DFT results

Compound; Space group; System; Functional; Remark; Result; experiment
BaSrSbVO6; Pm; -; DFT (r2SCAN); -; net moment 0.07 μB per atom; -
tetragonal HfCoNiSi2; I-4m2; Va_Ni^{0}, 25-atom cell, μ_i = μ_i(pure element); DFT-PBEsol; -; defect formation energy 1.14 eV; -
rhombohedral RuFe3C4; R3; -; PET-OMat-S (machine-learned potential); -; volume 8.9 Å³ per atom; -
orthorhombic FeTeS; Pmn21; (100)-oriented surface, 3.6 Å thick film; DFT-PBEsol; doubtful; "mean distance to the nearest neighbour 2.212 Å; distance between the film's outermost nuclei 2.485 Å; shortest distance between two atoms 2.093 Å"; -
Co4HfZrSi2Ge2; Amm2; -; DFT-PBEsol; -; energy of formation -0.68 eV per atom; -
trigonal TaWN2; P3m1; (11-20)-oriented surface, 4.5 Å thick film; DFT-PBEsol; -; density of states within about 0.2 eV of the Fermi level 0.365 states/eV per atom; -
rhombohedral antimony; R-3m; -; WC; doubtful; density of states within about 0.2 eV of the Fermi level 0.085 states/eV per atom; -
rutile stannic oxide; -; (110)-oriented surface, 13.5 Å thick film; DFT-PBEsol; -; calculated smallest direct gap 0.911 eV; bulk SnO2 (P42/mnm): band gap 3.6 eV (300 K, optical)
tetragonal TiCrN2; P4/mmm; (110)-oriented surface, 4.2 Å thick film; DFT-PBE; -; "density of states within about 0.2 eV of the Fermi level 0.440 states/eV per atom; spin polarisation near the Fermi level 11.57 %; largest spin moment on one atom 2.324 μB"; -
TaNbN2; Imm2; (100) surface, 8.8 Å film; DFT-PBEsol; -; surface energy 3.34 J/m²; -
β-silicon nitride; P63/m; S_N (site 1 of 2), sublattice concentration 1/16; GFN1-xTB (tight binding); -; "calculated widest gap near the Fermi level 3.384 eV; calculated gap between filled and empty levels 0.000 eV"; undoped Si3N4 (amorphous): band gap 5.0 eV (stoichiometric)
monteponite (cadmium(II) oxide); -; -; PBE+U; -; density of states within about 0.4 eV of the Fermi level 0.047 states/eV per atom; -
hexagonal HfZrN2; P-6m2; (11-20)-oriented surface, 4.7 Å thick film; DFT (LDA); -; "mean distance to the nearest neighbour 2.089 Å; distance between the film's outermost nuclei 3.014 Å; shortest distance between two atoms 2.035 Å"; -
monoclinic GeSi2O6; C2; B_Si, sublattice concentration 1/8; DFT-PBE; -; "net spin moment of the cell 0.999 μB; largest spin moment on one atom 0.216 μB"; -
spinel cadmium gallate; -; Va_Ga^{0}, supercell size: 28 atoms; DFT-PBE; -; "mean outward shift of the defect site's first shell of neighbours 0.253 Å; largest shift of a host atom 0.290 Å"; -
orthorhombic LaPd2P2; Fmmm; -; LAK; -; density of states within about 0.4 eV of the Fermi level 0.290 states/eV per atom; -